We ran r2SCAN+rVV10 on Bi$_{3}$Y$_{5}$ [No. 139] and found that its volume is 30 Å^3/atom. In the lab, Bi3Y5 (Pnma) shows a volume of 28.87 Å³/atom (diffraction).